First-principles data

MgY2NiAg (Cmmm, orthorhombic), under biaxial strain of +4.5% in the (100) plane / PW91 / density of states within about 0.2 eV of the Fermi energy 0.827 states/eV per atom
VTaCSi (R3m) / PBEsol / density of states within about 0.2 eV of the Fermi energy 0.861 states/eV per atom / average vF 3.606 10⁵ m/s
ZrMoS5 (I4mm, tetragonal), pressure: 4 GPa / GFN1-xTB (tight binding) / density of states within about 0.2 eV of the Fermi energy 0.498 states/eV per atom
BiAlSb2Te6 (R3m), +0.8% biaxial strain in the (0001) plane / optB88-vdW / density of states within about 0.2 eV of the Fermi energy 0.033 states/eV per atom / strain energy 1.003 meV atom⁻¹ / mean biaxial stress (tension positive) 0.592 GPa
HfZrCl6 (P312, trigonal), pressure: 6 GPa / PBE+D3(BJ) / density of states within about 0.2 eV of the Fermi energy 0.675 states/eV per atom
La2Pt3Pd3 (P-4m2, tetragonal), under biaxial strain of -2% in the (100) plane / PW91 (remark: doubtful) / density of states within about 0.2 eV of the Fermi energy 0.387 states/eV per atom
PbSi2C2Sn (P3m1, trigonal), under biaxial strain of -0.75% in the (0001) plane / rev-vdW-DF2 / density of states within about 0.2 eV of the Fermi energy 0.285 states/eV per atom / strain energy 2.089 meV atom⁻¹ / mean biaxial stress (tension positive) -2.662 GPa
HfWSbP (Imm2, orthorhombic), under biaxial strain of +2.4% in the (001) plane / PBEsol / density of states within about 0.2 eV of the Fermi energy 0.174 states/eV per atom
CoNi2Fe2 (R3m) / r²SCAN / density of states within about 0.2 eV of the Fermi energy 0.869 states/eV per atom / spin polarization near the Fermi level -69.96 % / highest spin moment of any atom 2.846 Bohr magnetons
palladium / PBE / density of states within about 0.2 eV of the Fermi energy 2.249 states/eV per atom / average vF 2.744 10⁵ m/s / Hill-averaged shear modulus GH 43.39 GPa / Young's modulus (Voigt–Reuss–Hill average) 119.9 GPa / elastic tensor component C11 200.9 GPa / elastic tensor component C12 152.1 GPa; vs experiment: shear modulus 44.1 GPa (polycrystal, 293 K), Young's modulus 123 GPa (polycrystal, 293 K), C11 234.1 GPa (0 K, adiabatic), C12 176 GPa (single crystal, 300 K)
CoRuAl2 (P4/mmm, tetragonal), uniaxially strained by -3% along [001] / PBEsol / density of states within about 0.2 eV of the Fermi energy 0.615 states/eV per atom / average vF 3.579 10⁵ m/s / strain energy 9.595 meV atom⁻¹ / stress along the uniaxial loading direction (positive for tension) -8.452 GPa
WMo2 (Fmmm, orthorhombic), with the lattice vectors of NbMo2 / r²SCAN / density of states within about 0.2 eV of the Fermi energy 0.524 states/eV per atom / average vF 7.239 10⁵ m/s
B2 AgMg, with the lattice vectors of AgCd / WC / density of states within about 0.2 eV of the Fermi energy 0.290 states/eV per atom / average vF 12.83 10⁵ m/s
Ge7C (P3m1, trigonal) / PBEsol / density of states within about 0.2 eV of the Fermi energy 0.100 states/eV per atom
MoReTe4 (P-6m2) / LDA / density of states within about 0.2 eV of the Fermi energy 0.647 states/eV per atom / highest spin moment of any atom 0.000 Bohr magnetons
TaGa3 (I4/mmm, tetragonal) / PBEsol / density of states within about 0.2 eV of the Fermi energy 0.193 states/eV per atom
VReSe4 (P-6m2) / LDA / density of states within about 0.2 eV of the Fermi energy 0.944 states/eV per atom / spin polarization near the Fermi level 6.63 % / highest spin moment of any atom 0.219 Bohr magnetons
CaZrIn3Sn3 (P4mm, tetragonal) / LDA / density of states within about 0.2 eV of the Fermi energy 0.507 states/eV per atom
C15 ZrZn2 (Fd-3m, cubic), uniaxially strained by -3% along [001] / r²SCAN / density of states within about 0.2 eV of the Fermi energy 1.156 states/eV per atom
NbWSSe3 (P3m1) / r²SCAN / density of states within about 0.2 eV of the Fermi energy 0.433 states/eV per atom
selenium (C2/m, monoclinic) / LDA (remark: doubtful: the k-mesh, or the interpolation on it, may be too coarse) / density of states within about 0.2 eV of the Fermi energy 0.164 states/eV per atom / average vF 5.768 10⁵ m/s
WReTe4, 2D sheet / revPBE / density of states within about 0.2 eV of the Fermi energy 0.334 states/eV per atom
HfMoS4, 2D sheet, biaxial strain ε∥ = +2.25% / PBE+SOC / density of states within about 0.2 eV of the Fermi energy 0.594 states/eV per atom / strain energy 13.42 meV atom⁻¹ / mean in-plane 2D stress (positive = tensile) 2.717 N/m
PdNi3 (P4/mmm, tetragonal), uniaxially strained by -2.4% along [110] / AM05 / density of states within about 0.2 eV of the Fermi energy 1.812 states/eV per atom / spin polarization near the Fermi level -78.44 % / highest spin moment of any atom 0.704 Bohr magnetons
Ta2MoC3 (P-3m1) / PBE / density of states within about 0.2 eV of the Fermi energy 0.422 states/eV per atom
Mo3Ag (Pm-3m, cubic), with the lattice vectors of Mo3Ni / PBEsol / density of states within about 0.2 eV of the Fermi energy 0.543 states/eV per atom / average vF 6.991 10⁵ m/s / direction-averaged Drude plasma frequency 7.485 eV / directionally averaged resistivity–mean free path product 6.771 10⁻¹⁶ Ω m²
Sc3LaB (Pm-3m, cubic) / PBE / density of states within about 0.2 eV of the Fermi energy 1.402 states/eV per atom
Co2AgCu (P-6m2, hexagonal) / SCAN / density of states within about 0.2 eV of the Fermi energy 0.495 states/eV per atom / average vF 5.378 10⁵ m/s / spin polarization near the Fermi level -43.10 % / highest spin moment of any atom 1.964 Bohr magnetons
Mo3Sn (P63/mmc) / PBE / density of states within about 0.2 eV of the Fermi energy 0.634 states/eV per atom
TaNb2CN2 (Immm) / PBEsol / density of states within about 0.2 eV of the Fermi energy 0.425 states/eV per atom
V5C2N3 (R-3m, rhombohedral), with the lattice vectors of Nb5C2N3 / PBE / density of states within about 0.2 eV of the Fermi energy 1.024 states/eV per atom / spin polarization near the Fermi level 50.44 % / highest spin moment of any atom 1.319 Bohr magnetons
BiTaC2 (P3m1, trigonal) / LDA / density of states within about 0.2 eV of the Fermi energy 0.355 states/eV per atom